{"formula": "Mg2PbF6", "sg": "P-31m", "xc": "PET-MAD-S 1.6 (machine-learned potential)", "remark": "without LO-TO splitting", "highest optical phonon frequency at Γ [cm^-1]": 459}
{"formula": "ilmenite CdTiO3", "sg": "R-3", "xc": "sX-LDA", "theoretical electronic band gap [eV]": 4.66, "observed": "CdTiO3 (R-3): band gap = 4.03 eV (film, 174.85 nm, UV-Vis transmission)"}
{"formula": "hexagonal ZrO", "xc": "BLYP", "atomic volume [Å^3/atom]": 13.6, "observed": "ZrO (Fm-3m): volume = 12.33 Å³/atom (diffraction)"}
{"formula": "Nb3W4Mo", "sg": "P4/mmm", "xc": "r2SCAN", "atomic volume [Å^3/atom]": 16.6}
{"formula": "ZnN6", "sg": "C2", "case": "at 6 GPa", "xc": "r2SCAN", "atomic volume [Å^3/atom]": 11.3}
{"formula": "SrTeF6", "sg": "C2/m", "xc": "PBEsol", "a-axis lattice constant [Å]": 10.97, "cell length b [Å]": 6.364, "cell parameter along the c axis [Å]": 6.333, "density [g/cm3]": 3.027, "⟨d_NN⟩ [Å]": 2.138, "lattice parameter β (conventional cell) [degrees]": 125.2}
{"formula": "RbKSrCr2O8", "sg": "R3m", "case": "+3% biaxial strain in the (0001) plane", "xc": "HSE06", "lattice strain Δd/d_0 of the (0001) planes [%]": -1.748}
{"formula": "Ta2Al3", "sg": "Cmcm", "xc": "r2SCAN", "atomic volume [Å^3/atom]": 16.2}
{"formula": "orthorhombic PbO", "xc": "CAM-B3LYP", "theoretical lowest direct bandgap [eV]": 6.341, "observed": "PbO (P4/nmm): smallest direct gap = 2.84 eV (300 K, optical absorption)"}
{"formula": "AgAlSiTe4", "sg": "I-4", "case": "+0.8% uniaxial strain along [001]", "xc": "HSE06", "theoretical lowest direct bandgap [eV]": 2.465, "reciprocal of the direction-averaged inverse hole effective mass [m0]": 0.338, "strain-induced change in total energy [meV atom⁻¹]": 0.173, "uniaxial stress (+ tensile, − compressive) [GPa]": 0.222}
{"formula": "K2O8IBr", "sg": "I-4m2", "xc": "PBEsol", "electron band mass [m0]": 0.72}
{"formula": "PbCd2SeTe2", "sg": "P3m1", "xc": "LDA", "remark": "doubtful: it includes the strain energy of another functional's geometry", "ΔE_f [eV per atom]": -0.25}
{"formula": "TlAlPAs", "sg": "Pmm2", "xc": "r2SCAN", "atomic volume [Å^3/atom]": 25.0}
{"formula": "Ru3Pt2NiAl2", "sg": "P4/mmm", "case": "+5.4% shear strain between [001] and [110]", "xc": "PET-MAD-S 1.6 (machine-learned potential)", "strain-induced change in total energy [meV atom⁻¹]": 20.31, "shear stress σ_s [GPa]": 9.001}
{"formula": "Rh4Sb4SeS3", "sg": "R3", "case": "-1.5% biaxial strain in the (0001) plane", "xc": "GLLB-SC", "reciprocal of the direction-averaged inverse hole effective mass [m0]": 0.347}
{"formula": "In2GaP3", "sg": "C2/m", "xc": "PBEsol+D3(BJ)", "remark": "doubtful: it includes the strain energy of another functional's geometry", "ΔE_f [eV per atom]": -0.03}
{"formula": "Mn4Fe4Co", "sg": "I4/mmm", "xc": "MS-PBEl", "DOS within ~0.2 eV of E_F [states/eV per atom]": 0.712, "spin polarization ratio near the Fermi energy [%]": 25.41, "highest spin moment of any atom [μ_B]": 2.114}
{"formula": "MnP-type PdSi", "xc": "SCAN", "DOS within ~0.2 eV of E_F [states/eV per atom]": 0.232}
{"formula": "ordered Mg0.25Zn0.75Se", "sg": "P-43m", "case": "on the lattice of MgZn3Po4", "xc": "HISS", "electron band mass [m0]": 0.13}
{"formula": "ordered Ga0.5Al0.5Sb", "sg": "Cm", "xc": "PBEsol", "ΔE_f [eV per atom]": -0.10}
{"formula": "TiW4", "sg": "I4/m", "xc": "HISS", "remark": "without LO-TO splitting", "highest optical phonon frequency at Γ [cm^-1]": 306}
{"formula": "Al3N2As", "sg": "Cmc2_1", "case": "+2.25% biaxial strain in the (001) plane, other dimensions held", "xc": "TM", "reciprocal of the direction-averaged inverse hole effective mass [m0]": 1.001, "strain-induced change in total energy [meV atom⁻¹]": 14.51, "mean in-plane stress σ_∥ (positive = tensile) [GPa]": 7.503}
{"formula": "Mg3In2Ge3", "sg": "Immm", "case": "on the lattice of Mg3In2Sn3", "xc": "rSCAN", "theoretical electronic band gap [eV]": 0.00}
{"formula": "ordered SrMg0.25Zn0.75", "sg": "I4_1/amd", "xc": "PBEsol", "ΔE_f [eV per atom]": -0.10}
{"formula": "Sr2Mg2SiGe", "sg": "Pmc21", "xc": "r2SCAN", "remark": "doubtful: two programs disagree under PBEsol", "cell length b [Å]": 8.492}
{"formula": "VWAs2", "sg": "Pmc2_1", "xc": "HSE06", "ΔE_f [eV per atom]": -0.35}
{"formula": "Fe2Co5Ni5", "sg": "C2/m", "xc": "HSE06", "DOS within ~0.4 eV of E_F [states/eV per atom]": 0.283, "spin polarization ratio near the Fermi energy [%]": -27.21, "highest spin moment of any atom [μ_B]": 3.329}
{"formula": "In7GaSe4S4", "sg": "P3m1", "case": "-1.5% biaxial strain in the (0001) plane", "xc": "r2SCAN+D3(BJ)", "theoretical electronic band gap [eV]": 1.23}
{"formula": "36H-SiC", "case": "-2.25% biaxial strain in the (0001) plane", "xc": "PBEsol", "atomic volume [Å^3/atom]": 9.9, "observed": "unstrained SiC (P3m1): volume = 10.33 Å³/atom (diffraction)"}
{"formula": "ordered Zr0.5Ti0.5O2", "sg": "P-42_1m", "case": "+1% uniaxial strain along [001]", "xc": "r2SCAN+rVV10", "reciprocal of the direction-averaged inverse hole effective mass [m0]": 2.110, "strain-induced change in total energy [meV atom⁻¹]": 1.330, "uniaxial stress (+ tensile, − compressive) [GPa]": 3.802}
{"formula": "LaRuMnSi2", "sg": "C2", "xc": "PBEsol", "DOS within ~0.4 eV of E_F [states/eV per atom]": 0.678, "spin polarization ratio near the Fermi energy [%]": -24.54, "highest spin moment of any atom [μ_B]": 2.068, "energy relative to the ordered I-4m2 structure [meV atom⁻¹]": 13.84}
{"formula": "Mg2CdCl6", "sg": "C2/m", "xc": "PET-OMat-S+D3(BJ) (machine-learned potential)", "atomic volume [Å^3/atom]": 23.2}